Calculated properties

Formula	Space group	System	Theory	Remark	Result	lab value
LaNi4Si	Cmmm	-	r2SCAN	-	a-axis lattice constant 5.209 Å; length of lattice vector b 8.222 Å; unit cell dimension c 3.958 Å	-
Ta4AlB10	P6/mmm, no. 191	Nb-for-Ta substitution (site 1 of 2), doped with 25% niobium	r2SCAN	-	a-axis lattice constant 3.054 Å; unit cell dimension c 16.82 Å; mean distance between the dopant and its 12 nearest neighbours 2.476 Å; lattice volume change on a per-atom basis 0.285 %	-
Ba3W2O9	R-3c	Gd substituting for W, 1 in 4	PBEsol	-	a-axis lattice constant 10.46 Å; unit cell dimension c 13.26 Å; mean distance between the dopant and its 3 nearest neighbours 2.208 Å; lattice volume change on a per-atom basis 3.090 %	-
NbO	Pm-3m, no. 221	Rh-for-Nb substitution, doped with 8.33% rhodium	r2SCAN	-	a-axis lattice constant 4.215 Å; mean distance between the dopant and its 4 nearest neighbours 2.179 Å; lattice volume change on a per-atom basis -0.220 %	-
KHS	R3m, no. 160	-	HSE06	-	a-axis lattice constant 4.987 Å; unit cell dimension c 9.928 Å; ρ 1.681 g/cc; nearest-neighbor distance averaged over all atoms 1.863 Å; shortest interatomic distance 1.344 Å	KHS (B22, R-3m): density = 1.71 g/cm³
CrSi4P4	P1	Se substituting for P (site 1 of 4), 1 in 16	PBEsol	-	a-axis lattice constant 4.943 Å; length of lattice vector b 5.599 Å; unit cell dimension c 6.168 Å; mean distance between the dopant and its 4 nearest neighbours 2.424 Å; lattice volume change on a per-atom basis 0.258 %	-
MnAgAl2	P4/mmm, no. 123	-	r2SCAN	-	a-axis lattice constant 2.817 Å; unit cell dimension c 7.532 Å; ρ 6.022 g/cc; nearest-neighbor distance averaged over all atoms 2.680 Å; shortest interatomic distance 2.634 Å	-
NiAgCu5	I4mm	-	PBEsol	-	a-axis lattice constant 2.625 Å; unit cell dimension c 24.30 Å; ρ 9.604 g/cc; nearest-neighbor distance averaged over all atoms 2.493 Å; shortest interatomic distance 2.448 Å	-
ordered GaP0.6As0.4	Cm, no. 8	Se-for-As substitution (site 2 of 2), on 1 of 6 sublattice sites	r2SCAN	-	a-axis lattice constant 13.01 Å; length of lattice vector b 3.924 Å; unit cell dimension c 9.592 Å; mean distance between the dopant and its 4 nearest neighbours 2.546 Å; lattice volume change on a per-atom basis 0.817 %	-
CsZn4P3	P4/mmm, no. 123	Sr-for-Cs substitution, on 1 of 4 sublattice sites	r2SCAN	-	a-axis lattice constant 4.096 Å; unit cell dimension c 9.836 Å; mean distance between the dopant and its 20 nearest neighbours 3.854 Å; lattice volume change on a per-atom basis -3.785 %	-
Ti6Ir5	Cmmm, no. 65	-	r2SCAN	-	a-axis lattice constant 4.265 Å; length of lattice vector b 12.77 Å; unit cell dimension c 6.346 Å; ρ 11.99 g/cc; nearest-neighbor distance averaged over all atoms 2.623 Å; shortest interatomic distance 2.590 Å	-
ScNi9In2	R-3m, no. 166	Nb-for-Sc substitution, on 1 of 4 sublattice sites	r2SCAN	-	a-axis lattice constant 4.780 Å; unit cell dimension c 23.48 Å; mean distance between the dopant and its 20 nearest neighbours 2.982 Å; lattice volume change on a per-atom basis -0.573 %	-
Y2V2O7	Fd-3m	In substituting for V, 1 in 8	r2SCAN	-	a-axis lattice constant 10.05 Å; mean distance between the dopant and its 6 nearest neighbours 2.116 Å; lattice volume change on a per-atom basis 1.720 %	-
YZr2Pt9	P4/mmm, no. 123	Nb-for-Zr substitution, on 1 of 4 sublattice sites	r2SCAN	-	a-axis lattice constant 4.037 Å; unit cell dimension c 12.13 Å; mean distance between the dopant and its 12 nearest neighbours 2.810 Å; lattice volume change on a per-atom basis -0.518 %	-
thortveitite-type Lu2Si2O7	-	Rh-for-Si substitution, on 1 of 6 sublattice sites	HSE06	-	a-axis lattice constant 6.698 Å; length of lattice vector b 8.902 Å; unit cell dimension c 4.869 Å; mean distance between the dopant and its 4 nearest neighbours 1.880 Å; lattice volume change on a per-atom basis 2.440 %	-
HfZr4N5	I4/mmm	-	r2SCAN	-	a-axis lattice constant 3.232 Å; unit cell dimension c 22.88 Å	-
H2CuSe2O6	P2_1/c, no. 14	-	r2SCAN	not the ground state	a-axis lattice constant 5.852 Å; length of lattice vector b 7.328 Å; unit cell dimension c 8.575 Å	-
SrCa2YPt	P2/m, no. 10	Ba-for-Sr substitution, on 1 of 6 sublattice sites	PBEsol	-	a-axis lattice constant 5.424 Å; length of lattice vector b 5.683 Å; unit cell dimension c 5.685 Å; mean distance between the dopant and its 12 nearest neighbours 3.993 Å; lattice volume change on a per-atom basis 0.332 %	-
KAs	P2_12_12_1, no. 19	-	r2SCAN	-	a-axis lattice constant 6.442 Å; length of lattice vector b 6.701 Å; unit cell dimension c 11.62 Å	a = 6.617, b = 6.888, c = 11.973 Å (diffraction, on the paper's own axes)
BaNbNiAs2	I-4m2, no. 119	-	r2SCAN	-	a-axis lattice constant 4.029 Å; unit cell dimension c 13.70 Å	-
Nb2Ni2GeSi	P4mm, no. 99	Ta-for-Nb substitution (next to 4 Ge, 4 Nb, 4 Ni and 1 Si), on 1 of 8 sublattice sites	r2SCAN	-	a-axis lattice constant 3.584 Å; unit cell dimension c 6.468 Å; mean distance between the dopant and its 13 nearest neighbours 2.906 Å; lattice volume change on a per-atom basis -0.144 %	-
BaCoTe2O8	C2/m	-	r2SCAN	-	a-axis lattice constant 8.484 Å; length of lattice vector b 5.830 Å; unit cell dimension c 7.909 Å; ρ 4.941 g/cc; nearest-neighbor distance averaged over all atoms 1.917 Å; angle β between the conventional lattice vectors a and c 95.32 degrees	-
LaRuCo2	R3m	Ba substituting for La, 1 in 8	PBEsol	-	a-axis lattice constant 4.124 Å; unit cell dimension c 15.01 Å; mean distance between the dopant and its 2 nearest neighbours 2.922 Å; lattice volume change on a per-atom basis 1.125 %	-
HfTa2Ge2	P4/mbm, no. 127	-	r2SCAN	-	a-axis lattice constant 6.953 Å; unit cell dimension c 3.533 Å; ρ 13.33 g/cc; nearest-neighbor distance averaged over all atoms 2.641 Å; shortest interatomic distance 2.586 Å	-